Calculated properties

compound, space group, system, theory, remark, result, experiment
Co2Si, Fm-3m, spins ferromagnetic, DFT-r2SCAN, doubtful, mean density of states in a window of roughly ±0.4 eV centred on EF 1.107 states/eV per atom; DOS spin polarization near EF -59.52 %, -
AuNaTe, Cmcm, same cell size and shape as CuAuTe, DFT-PBEsol, doubtful, mean density of states in a window of roughly ±0.2 eV centred on EF 0.304 states/eV per atom, -
cadmium indium selenide, Aem2, -, PBE+D3(BJ), doubtful: it includes the strain energy of another functional's geometry, formation enthalpy -0.5 eV/atom, -
Ca2ZrRuO6, P4/mmm, -, DFT-r2SCAN, -, magnetization M 0.2 Bohr magnetons per atom, -
Cd3S2Se, P3m1, under 3 GPa pressure, DFT-PBEsol, -, lattice parameter a 4.114 Å; lattice constant c 10.09 Å; crystal density 5.390 g/cm^3; average nearest-neighbor distance 2.502 Å; average nearest-neighbor distance at the 4-coordinate Cd site 2.522 Å, -
GeSnV, Fdd2, -, DFT-PBEsol, doubtful, mean density of states in a window of roughly ±0.2 eV centred on EF 0.593 states/eV per atom, -
orthorhombic barium titanate, -, -0.75% equibiaxial strain in (010), DFT-PBEsol, -, lattice parameter a 3.925 Å; unit-cell edge length b 5.674 Å; lattice constant c 5.630 Å; crystal density 6.177 g/cm^3; average nearest-neighbor distance 2.069 Å; minimum first-shell coordination distance d_min of Ba 2.737 Å, "BaTiO3 (Amm2): a = 3.99, b = 5.669, c = 5.682 Å (diffraction, on the paper's own axes); unstrained BaTiO3 (tetragonal, P4mm): density 6.02 g/cm³ (calculated from crystal structure)"
Al2AsSb, P-4m2, +2% biaxial strain in the (001) plane, MACE-MPA-0 (machine-learned potential), without LO-TO splitting, top zone-centre optical mode 301 cm⁻¹, -
YNiGa3Ge, I4mm, -, DFT-PBE, -, max. atomic spin moment ms 0.000 μ_B, -
CrBrCl, P4/nmm, -, DFT-PBE, without LO-TO splitting, top zone-centre optical mode 190 cm⁻¹, -
WMo6C7, Cm, -, revPBE, -, calculated energy gap 0.0 eV, -
CGe2Si, P-6m2, -, DFT (LDA), -, mean atomic volume 20 Å³ per atom, -
ordered YSc0.5In0.5N2, I-4m2, +4.5% equibiaxial strain in (001), PW91, -, calculated smallest valence-to-conduction band gap at the same k-point 0.779 eV, -
KSr2AsBr2, P-6m2, -, DFT-PBEsol, -, formation enthalpy -1.6 eV/atom, -
GaO6Sc3, R3, -1% equibiaxial strain in (0001), PET-OMAD-S (machine-learned potential), -, elastic strain energy 2.556 meV per atom; mean biaxial stress (tension positive) -3.692 GPa, -
InO3Sc, R3m, same cell size and shape as InAlO3, DFT-PBEsol, -, static εr 16, -
CuNbS3, R3c, -, revPBE, doubtful: it includes the strain energy of another functional's geometry, formation enthalpy -0.5 eV/atom, -
MoSSe, P-3m1, -, GW (G₀W₀@PBE), -, calculated smallest valence-to-conduction band gap at the same k-point 2.018 eV, -
ordered Hf0.5Zr0.5O2, P-4m2, -, GW (G₀W₀@LDA), -, calculated energy gap 6.0 eV, -
GeSi2N4, Imma, -, GFN1-xTB (tight binding), -, softest optical mode frequency at q = 0 (negative if unstable) 107.9 cm⁻¹, -
FeGa6Ge6Y4, Im-3m, -, DFT-PBE, -, max. atomic spin moment ms 0.000 μ_B, -
As2GaIn2P, Immm, under 2 GPa pressure, PET-OMAD-S (machine-learned potential), -, mean atomic volume 20 Å³ per atom, -
N5Sc3Y2, C2/m, -, DFT-PBEsol, -, mean atomic volume 12 Å³ per atom, -
AlAs3Ga6P4, R3m, -, MACE-MPA-0 (machine-learned potential), -, Voigt–Reuss–Hill shear modulus 40.58 GPa; Hill-averaged Young's modulus 103.7 GPa; second-order elastic constant C11 139.1 GPa; second-order elastic constant C12 51.70 GPa; second-order elastic constant C13 42.58 GPa; second-order elastic constant C33 146.3 GPa, -
NaH2AlCO5, Imma, -2% [001] uniaxial strain, DFT-PBEsol, -, longest Na–X distance (X = first-shell neighbor) 2.459 Å; mean ε_trans 0.759 %, -
ordered Cd0.75Hg0.25S, P-43m, -, Stillinger-Weber (force field), -, K0 63 GPa, -
O6Pb2SnZr, Pmm2, -, vdW-DF-cx, doubtful: it includes the strain energy of another functional's geometry, formation enthalpy -2.2 eV/atom, -
Ba2O6RuTi, Fm-3m, -, DFT-HSE06, -, max. atomic spin moment ms 1.169 μ_B, -
HfZrSi2O8, Immm, -, HSE03, -, calculated smallest valence-to-conduction band gap at the same k-point 2.988 eV, -
ordered TiTa0.5Nb0.5Ru2, P4/mmm, -, TPSS, doubtful, mean density of states in a window of roughly ±0.2 eV centred on EF 0.793 states/eV per atom, -
As2CaCo3Sm, Pmma, -, DFT-PBE, -, formation enthalpy -0.5 eV/atom, -
ordered Sc0.8In0.2N, R-3m, -, PET-MAD-S 1.6 (machine-learned potential), -, mean atomic volume 12 Å³ per atom, -